First-principles data

Calculations on Al3Cu2PdZr3 [P-62m, no. 189] with DFT (r2SCAN) yield a shear modulus μ of 76.1 GPa, a Young's modulus E of 193 GPa, a ν of 0.27, a crystal density of 6.42 g/cm³, an incompressibility K of 137 GPa and an A^U of 0.36.
With r2SCAN+rVV10, we obtain for CaSrTe4 [P4/nbm, no. 125] a shear modulus μ of 23.9 GPa, a Young's modulus E of 59.5 GPa, a ν of 0.25, a crystal density of 5.41 g/cm³, an incompressibility K of 38.4 GPa and an A^U of 1.3.
With DFT (r2SCAN), we obtain for TaNi4Al3 [R-3m] a shear modulus μ of 69.4 GPa, a Young's modulus E of 185 GPa, a ν of 0.34, a crystal density of 8.25 g/cm³, an incompressibility K of 187 GPa and an A^U of 1.5.
Calculations on CsNiCl3 [P63/mmc] with r2SCAN+U+rVV10 yield a shear modulus μ of 12.4 GPa, a Young's modulus E of 31.3 GPa, a ν of 0.27, a crystal density of 3.82 g/cm³, an incompressibility K of 22.2 GPa and an A^U of 0.98. Experimentally, it has a bulk modulus of 22 GPa (295 K, from ultrasonic elastic constants).
Calculations on ZnBa3ON2 [P4/mmm, no. 123] with DFT (r2SCAN) yield a shear modulus μ of 29.6 GPa, a Young's modulus E of 77.0 GPa, a ν of 0.30, a crystal density of 5.60 g/cm³, an incompressibility K of 62.5 GPa and an A^U of 0.63.
Calculations on BaSr2Pt [Cc] with DFT (r2SCAN) yield a shear modulus μ of 10.4 GPa, a Young's modulus E of 26.1 GPa, a ν of 0.26, a crystal density of 4.67 g/cm³, an incompressibility K of 17.7 GPa and an A^U of 0.40.
With DFT (r2SCAN), we obtain for CsAlF4·2H2O [C2/c] a shear modulus μ of 12.6 GPa, a Young's modulus E of 33.6 GPa, a ν of 0.33, a crystal density of 3.20 g/cm³, an incompressibility K of 31.3 GPa and an A^U of 1.4.
With DFT (r2SCAN), we obtain for Ag3TeS [P-1, no. 2] a shear modulus μ of 9.1 GPa, a Young's modulus E of 24.7 GPa, a ν of 0.36, a crystal density of 6.98 g/cm³, an incompressibility K of 23.8 GPa and an A^U of 1.6.